Simulation summary

PET-OMAD-S (machine-learned potential) run on trigonal C5Si7 (P3m1, #156), at p = 1.5 GPa finished: volume = 11.5 Å³/atom
rev-vdW-DF2 run on trigonal HfZr2VTe8 (P3m1, #156) finished: volume = 28.4 Å³/atom
MACE-MPA-0 (machine-learned potential) run on Ti4CoNi3Si4 (Pm), +2% biaxial strain in the (001) plane finished: volume = 13.5 Å³/atom
CHGNet 0.3.0 (machine-learned potential) run on orthorhombic VWO5 (Pmn21, #31) finished: volume = 13.4 Å³/atom
GGA-PBE run on Ag6GaBi (Pmm2) finished: volume = 19.8 Å³/atom
MACE-MPA-0 (machine-learned potential) run on rhombohedral Mg2ZrGeO6 (R3, #146) finished: volume = 10.9 Å³/atom
GGA-PBEsol run on tetragonal BaSnHf2O6 (P4/mmm, #123), at p = 10 GPa finished: volume = 13.3 Å³/atom
MACE-MPA-0 (machine-learned potential) run on cubic NbMo (Pm-3m, #221) finished: volume = 16.9 Å³/atom
PET-OMAD-S (machine-learned potential) run on HfZrO4 (Pc), -1.5% biaxial strain in the (100) plane finished: volume = 11.2 Å³/atom
PET-OMat-S (machine-learned potential) run on CoPt2Si6 (P-3m1) finished: volume = 15.1 Å³/atom
GFN1-xTB (tight binding) run on tetragonal GeSi3 (P-4m2, #115) finished: volume = 22.6 Å³/atom
GGA-PBEsol run on fluorite-type PtAl2 (Fm-3m, #225) finished: volume = 17.1 Å³/atom; vs observed: volume 17.20 Å³/atom (diffraction)
GFN1-xTB (tight binding) run on orthorhombic Ga4Al2P5As (Pmm2, #25), at p = 2 GPa finished: volume = 21.6 Å³/atom
PBE+D3(BJ) run on trigonal W4Se5Te3 (P3m1, #156), -1% [1-100] uniaxial strain finished: volume = 21.2 Å³/atom
GGA-PBE run on InNaO (P4/mmm) finished: volume = 17.7 Å³/atom
DFT-LDA run on orthorhombic WMoO4 (Cmmm, #65) finished: volume = 10.7 Å³/atom
GGA-PBE run on monoclinic ScIn4AlN6 (Cm, #8), -1% [100] uniaxial strain finished: volume = 14.8 Å³/atom
GGA-PBEsol run on Ti2GeO6 (C222) finished: volume = 18.7 Å³/atom
rev-vdW-DF2 run on trigonal AsAl3B2N6 (P3m1, #156), at p = 1.5 GPa finished: volume = 9.4 Å³/atom
DFT-LDA run on orthorhombic Ag8S (Immm, #71), initial space group Imm2 finished: volume = 17.8 Å³/atom
revPBE+D3 run on orthorhombic GaAlN2 (Pmc21, #26) finished: volume = 11.2 Å³/atom
r2SCAN meta-GGA run on NiAs-type PtSb (P63/mmc, #194) finished: volume = 20.9 Å³/atom; vs observed: volume 20.10 Å³/atom (diffraction)
GGA-PBE run on orthorhombic tridymite (SiO2) (C2221, #20), biaxial ε_∥ = -2%, (001) plane finished: volume = 15.1 Å³/atom; vs observed: unstrained SiO2 (C2221): volume 15.08 Å³/atom (diffraction)
GGA-PBEsol run on rhombohedral RbLiTa2O6 (R32, #155) finished: volume = 12.4 Å³/atom